Computed values

(010) laurionite-type BaHOCl surface, 11.9 Å film; HSE12; VBM depth below vacuum 6.8 eV
(001) Sr$_2$SnS$_3$ surface (space group C2/c, #15), 7.9 Å film; DFT (PBEsol); VBM depth below vacuum 3.7 eV
(001) TiO$_2$ surface (space group Pnma, #62), 13.6 Å film; WC; VBM depth below vacuum 6.6 eV; vs observed: TiO2 (P42/mnm): ionisation energy 7.57 eV (single crystal, (001) face, UPS work function plus XPS valence-band edge)
Ba2SrS3 (space group P-3m1), (10-10) surface, 7.6 Å film; HSE06 hybrid DFT; VBM depth below vacuum 5.4 eV
(010) BeZn$_3$SeTe$_3$ surface (space group Cm, #8), 6.2 Å film; r2SCAN meta-GGA; VBM depth below vacuum 5.7 eV
(010) K$_2$CuNbSe$_4$ surface (space group Fddd, #70), 6.7 Å film; HISS; VBM depth below vacuum 5.4 eV
(010) ordered In$_{0.6}$Al$_{0.4}$As$_{0.8}$Sb$_{0.2}$ surface (space group Imm2, #44), 8.5 Å film; r2SCAN meta-GGA; VBM depth below vacuum 4.9 eV
LiPoO2Br (space group P21/m), (010) surface, 8.2 Å film; r2SCAN meta-GGA; VBM depth below vacuum 6.7 eV
PbAt2 (space group R-3m), sheet, 3 layers; rev-vdW-DF2; VBM depth below vacuum 5.9 eV
CaRuGa2 (space group Pnma), (100) surface, 7.3 Å film; HSE06 hybrid DFT; VBM depth below vacuum 4.3 eV
Hf$_3$S$_2$SeTe$_3$ (space group R3, #146), 2D form, 2 layers; optB88-vdW (remark: doubtful); VBM depth below vacuum 4.8 eV
(11$\bar{2}$0) CsLaTe$_2$ surface (space group R3m, #160), 4.7 Å film; SG4; VBM depth below vacuum 4.7 eV